Computed values

- AlNbTiC [P$\bar{6}$m2], P$\bar{6}$m2-ordered, unlike-pair fraction 0%: optB88-vdW N(E) within ~0.4 eV of E$_{F}$ 0.383 states/eV per atom, energy relative to the P$\bar{3}$m1 ordering 2.990 meV atom⁻¹
- cubic LaAlO$_{3}$ [Pm$\bar{3}$m], uniaxially strained by +2% along [110]: r²SCAN crystallographic density D$_{x}$ 6.464 g/cc, average nearest-neighbour interatomic distance 2.052 Å, shortest La nearest-neighbour distance 2.674 Å, largest La–ligand distance in the first coordination shell 2.731 Å, average strain perpendicular to the loading direction -0.408 %; vs expt.: unstrained LaAlO3 (perovskite, R-3c): density 6.532 g/cm³ (from unit-cell volume)
- TiPbBa$_{2}$O$_{6}$ [Pmm2], uniaxially strained by -1.2% along [100]: r²SCAN conduction-band effective mass 0.28 m_0
- tetragonal Mo$_{2}$N, -2% biaxial strain parallel to (001): r²SCAN strain perpendicular to the (001) plane 2.301 %
- Ni$_{3}$CoSi$_{8}$ [Cmmm]: LAK (remark: doubtful: it includes the strain energy of another functional's geometry) E$_{f}$ -0.22 eV/atom
- Si$_{2}$C$_{3}$ [I$\bar{4}$m2]: MEAM (force field) mean atomic volume 9.1 Å3/atom
- Lu$_{2}$LiNaO$_{4}$ [I$\bar{4}$m2]: HSE06@PBE computed lowest direct band-gap energy E$_{dir}$ 6.326 eV
- SiGe$_{3}$ [Cmcm]: PBE (remark: doubtful: the gap is so narrow that the bands may be inverted) harmonic mean of the directional hole effective masses 0.100 m_0
- Ru$_{2}$CoO$_{4}$ [Fd$\bar{3}$m]: PBEsol (remark: doubtful) mean atomic volume 10.3 Å3/atom
- Mn$_{2}$Ti [P6$_{3}$/mmc]: WC computed VBM–CBM gap 0.00 eV
- NiCo$_{2}$Ti$_{3}$Si$_{3}$ [Amm2]: RPBE N(E) within ~0.2 eV of E$_{F}$ 0.776 states/eV per atom
- TiSF2 [P4/mmm]: WC computed lowest direct band-gap energy E$_{dir}$ 0.194 eV
- CrN [I4/mmm], +2.4% biaxial strain parallel to (001): r²SCAN computed VBM–CBM gap 0.00 eV
- AlSc$_{2}$YN$_{4}$ [C2/m]: LDA E$_{f}$ -2.16 eV/atom
- Mo$_{2}$CSi [R$\bar{3}$m]: LDA E$_{f}$ -0.16 eV/atom
- In5AlN6 [P31m]: LDA harmonic mean of the directional hole effective masses 0.180 m_0
- alpha-AlF3 [R-3c]: CHGNet 0.3.0 (machine-learned potential) mean atomic volume 11.7 Å3/atom; vs expt.: volume 10.92 Å³/atom (diffraction)
- Co6TiSiGe5 [P6mm], +0.75% uniaxial strain along [0001]: PBEsol a 4.914 Å, lattice parameter c 7.675 Å, crystallographic density D$_{x}$ 8.203 g/cc, average nearest-neighbour interatomic distance 2.418 Å, shortest Co nearest-neighbour distance 2.379 Å, largest Co–ligand distance in the first coordination shell 2.555 Å
- Ti$_{5}$HfN$_{6}$ [P2/m], -1.2% biaxial strain parallel to (001): PET-OMat-S (machine-learned potential) mean atomic volume 9.9 Å3/atom
- AlInN2 [P4/nmm]: r²SCAN mean atomic volume 10.7 Å3/atom
- SnSSe, sheet, +2.4% biaxial strain in its plane: HSE06 computed lowest direct band-gap energy E$_{dir}$ 2.206 eV
- Ga$_{2}$SeS [P$\bar{6}$m2], uniaxially strained by -2% along [1$\bar{1}$00]: PBE+D3(BJ) harmonic mean of the directional hole effective masses 0.317 m_0, elastic strain energy 2.886 meV atom⁻¹, axial stress under uniaxial loading (tensile positive) -1.888 GPa
- Ti$_{2}$NiCoO$_{6}$ [R3]: PBE highest spin magnetic moment among all atomic sites 2.422 μB
- ZrGe$_{5}$N$_{8}$ [R$\bar{3}$m]: SevenNet-l3i5 (machine-learned potential) isotropic shear modulus μ (Hill approximation) 113.8 GPa, modulus of elasticity (Hill average) 285.2 GPa, C$_{11}$ 379.8 GPa, C$_{12}$ 139.8 GPa, C$_{13}$ 96.26 GPa, C$_{33}$ 318.8 GPa